Simulation summary

When an Ir_Rh center in Rh2Yb (Fd-3m) (1-in-16 replacement) is calculated with HSE06 (remark: doubtful), the net spin magnetisation per cell is 1.761 μB.

When GaZn2LaGe (Imm2) is calculated with PET-MAD-S 1.6 (machine-learned potential), the B0 is 72 GPa.

We ran SevenNet-0 (machine-learned potential) on a V_In (q = 0) center in GaIn6N7 (R-3) (28-atom supercell, elemental reference states) and found that its ΔEf is 0.46 eV.

When a neutral F interstitial in rock-salt InN (Fm-3m) (32-atom cell, from the pure elements) is calculated with PBEsol, the ΔEf is 1.46 eV.

We ran LDA on a Se_Te center (site 1 of 5) in ZnCd2Mg2Te5 (Cm) (1-in-15 replacement) and found that its calculated largest eigenvalue gap in the neighborhood of the Fermi level is 0.876 eV and its calculated E_gap (HOMO-LUMO) is 0.876 eV.

We ran r²SCAN+SOC on an Ir_Mg center in beta-Mg2Si (1-in-32 replacement) (remark: doubtful: the moment doesn't fit the electron count, so bands are partly filled on this k-mesh) and found that its net spin magnetisation per cell is 1.777 μB, its highest spin magnetic moment among all atomic sites is 0.572 μB and its magnitude of the largest atomic orbital magnetic moment is 0.219 μB.

When an ultrathin sheet of ordered SnSe1.5Te0.5 (Pmn21) (1L) is calculated with r²SCAN+D3(BJ)-ATM, the calculated direct band gap is 0.363 eV.

When the (101) surface of Ti5AlSb2 (I4/mcm) (6.9 Å film) is calculated with HISS (remark: doubtful: it includes the strain energy of another functional's geometry), the surface energy is 1.77 J m⁻².

We ran r2SCAN on MnYGe (Pnma) and found that its average DOS within approximately ±0.4 eV of the Fermi level is 0.620 states/eV per atom and its highest spin magnetic moment among all atomic sites is 3.931 μB.

When an O_F center (2-fold site) in CrRb2F5 (P4/mmm) (1-in-20 replacement) is calculated with HSE06 (remark: doubtful), the calculated largest eigenvalue gap in the neighborhood of the Fermi level is 2.817 eV.

We ran HSE06 on Sc2YN3(100) (Pmmn) (film 6.5 angstroms in thickness) and found that its calculated band gap is 1.95 eV.

When undoped AlAgSe2 (chalcopyrite, I-42d) is measured, the band gap is 2.55 eV. We ran PBEsol on a Na_Al center in chalcopyrite AlAgSe2 (25% Na doping) (remark: doubtful) and found that its calculated largest eigenvalue gap in the neighborhood of the Fermi level is 0.905 eV.

We ran PBEsol on L10 NiCo(110) (film 3.4 angstroms in thickness) and found that its work function φ is 4.91 eV.

We ran HSE06 on IrNbTaTi(110) (F-43m) (film 6.7 angstroms in thickness) and found that its average DOS within approximately ±0.2 eV of the Fermi level is 0.627 states/eV per atom.

We ran WC on AuAgRb2H6(100) (I4/mmm) (film 5.8 angstroms in thickness) and found that its conduction band minimum below the vacuum level is 1.89 eV.

When a C_i (q = 0) center in SnLa3O2 (I4/mmm) (30-atom supercell, elemental reference states) is calculated with HSE06 (remark: doubtful: it includes the strain energy of another functional's geometry), the ΔEf is 1.68 eV.

We ran HSE06 on Sn2Mn2Ba (I4/mmm) and found that its average DOS within approximately ±0.4 eV of the Fermi level is 0.181 states/eV per atom and its highest spin magnetic moment among all atomic sites is 4.315 μB.

When Nb2AlTiC4(010) (C2/m) (film 7.7 angstroms in thickness) is calculated with HSE06, the work function φ is 4.27 eV.

When ordered NaBr0.2I0.8(110) (I4/mmm) (film 12.7 angstroms in thickness) is calculated with PBEsol, the ionization potential (IP) is 6.01 eV.

We ran HSE03 on B5P2AsBiSb (P1) and found that its conduction-band effective mass is 0.27 mₑ.

We ran MACE-MPA-0 (machine-learned potential) on ordered SrS0.8Se0.2 (C2/m) and found that its lowest q = 0 optical phonon frequency ν_opt (minus sign if imaginary) is 73.37 cm-1.

When a V_S (q = 0) center (site 1 of 2) in Zr6B2CS3 (P-1) (36-atom simulation cell) is calculated with HSEsol, the average DOS within approximately ±0.4 eV of the Fermi level is 0.262 states/eV per atom.

When a (311) film of YbAl3 (about 8 Å thick) is calculated with r2SCAN, the work function φ is 3.47 eV.

When PbLaSbO6(11-20) (P312) (film 10.9 angstroms in thickness) is calculated with WC, the ionization potential (IP) is 6.83 eV.

We ran HSE06+D3(BJ) on a B_Si center in SiSSe (C2/m) (1-in-12 replacement) and found that its calculated largest eigenvalue gap in the neighborhood of the Fermi level is 2.513 eV, its net spin magnetisation per cell is 1 μB and its highest spin magnetic moment among all atomic sites is 0.201 μB.

Experiment gives undoped SnHgCu2S4 (I-42m) an optical gap of 0.9 eV (at an unstated temperature). We ran r²SCAN+rVV10 on an Al_Cu center in velikite (SnHgCu2S4) (25% Al doping) and found that its calculated largest eigenvalue gap in the neighborhood of the Fermi level is 0.853 eV and its calculated E_gap (HOMO-LUMO) is 0.000 eV.

We ran HSE03 on Pd4NiCoFe4Mn2 (Pmm2) and found that its average DOS within approximately ±0.4 eV of the Fermi level is 0.404 states/eV per atom, its spin polarization near the Fermi level is -49.76 % and its highest spin magnetic moment among all atomic sites is 4.061 μB.

When PbSrSi (Pnma) is calculated with MACE-MPA-0 (machine-learned potential), the volume per atom is 28.7 A^3/atom.

When ScGeTaO6(100) (P42nm) (film 4.6 angstroms in thickness) is calculated with r2SCAN, the ionization potential (IP) is 8.11 eV.

When I substituting for S in HgTl4S2 (P-1) (1 in 10) is calculated with r2SCAN (remark: doubtful), the substitution energy is 0.16 eV.

When CrP4 (C2/c) is calculated with PBEsol+DMFT, the largest persistent d-electron local moment in the paramagnet is 0.337 μB, the largest equal-time local magnetic moment of any d shell is 1.878 μB and the quasiparticle mass enhancement is 1.331.

When NbTaSr3O8 (R3m) is calculated with GW (G₀W₀@HSE06), the calculated band gap is 6.38 eV.